Simulation summary

Calculations on HfSnSe4 (Imma) (on the lattice of HfSnS4) with PET-OMAD-S (machine-learned potential) (remark: without LO-TO splitting) yield a highest zone-center phonon frequency of 241 cm⁻¹. With vdW-DF2, we obtain for Mg2SSe (P-4m2) (remark: without LO-TO splitting) a highest zone-center phonon frequency of 331 cm⁻¹. Calculations on the tantalum germanide TaGe (F-43m, #216) with rVV10 (remark: without LO-TO splitting) yield a highest zone-center phonon frequency of 234 cm⁻¹. Calculations on MgF2 (P3121) with PBEsol (remark: without LO-TO splitting) yield a highest zone-center phonon frequency of 620 cm⁻¹. When MgF2 (rutile, P42/mnm) is measured, the highest zone-centre phonon is 511.2 cm⁻¹ (single crystal, 300 K, Raman spectroscopy). Calculations on the tin zinc sulfide Sn2ZnS3 (P3m1, #156) with MACE-MPA-0 (machine-learned potential) (remark: without LO-TO splitting) yield a highest zone-center phonon frequency of 296 cm⁻¹. With PBEsol, we obtain for Ga3AlN4 (P-43m) (+2% biaxial strain in the (001) plane) (remark: without LO-TO splitting) a highest zone-center phonon frequency of 680 cm⁻¹. With PET-OMAD-S (machine-learned potential), we obtain for zinc germanium nitride (R3m, #160) (biaxial ε∥ = -0.8%, (0001) plane) (remark: without LO-TO splitting) a highest zone-center phonon frequency of 769 cm⁻¹. Measurements on unstrained ZnGeN2 (Pna21) find a highest zone-centre phonon of 785.9 cm⁻¹ (single crystal, polarized micro-Raman). With PBEsol+D3(BJ), we obtain for rock-salt strontium sulfide (Fm-3m, #225) (ε = +3% along [001], all other strain components zero) (remark: without LO-TO splitting) a highest zone-center phonon frequency of 203 cm⁻¹. Experimentally, unstrained SrS (NaCl type, Fm-3m) has a zone-centre TO phonon of 194 cm⁻¹. With GFN1-xTB (tight binding), we obtain for cubic indium nitride (remark: without LO-TO splitting) a highest zone-center phonon frequency of 425 cm⁻¹. As measured, InN (F-43m) has a highest zone-centre phonon of 457 cm⁻¹ (film, Raman scattering). With PET-MAD-S 1.6 (machine-learned potential), we obtain for NbNF (Cmmm, #65) (remark: without LO-TO splitting) a highest zone-center phonon frequency of 788 cm⁻¹. With PET-OMat-S (machine-learned potential), we obtain for the hafnium cobalt nickel silicide HfCoNiSi2 (I-4m2, #119) (remark: without LO-TO splitting) a highest zone-center phonon frequency of 508 cm⁻¹. With PET-OMat-S (machine-learned potential), we obtain for NiAs-type AuSn (remark: without LO-TO splitting) a highest zone-center phonon frequency of 153 cm⁻¹. Calculations on monoclinic Ga2S3 (Cc) with PBEsol (remark: without LO-TO splitting) yield a highest zone-center phonon frequency of 393 cm⁻¹. In experiments on it, the highest zone-centre phonon is 407 cm⁻¹ (powder, Raman scattering). Calculations on Eu2STe (P4/mmm) with SevenNet-l3i5 (machine-learned potential) (remark: without LO-TO splitting) yield a highest zone-center phonon frequency of 122 cm⁻¹. With r2SCAN, we obtain for the sodium bismuth oxide NaBiO2 (C2/c, #15) (remark: without LO-TO splitting) a highest zone-center phonon frequency of 495 cm⁻¹. Calculations on iron monophosphide (P6_3/mmc, #194) with MACE-MPA-0 (machine-learned potential) (remark: doubtful: it relaxed to a cell whose proportions differ from the given one's by over 8%; without LO-TO splitting) yield a highest zone-center phonon frequency of 358 cm⁻¹.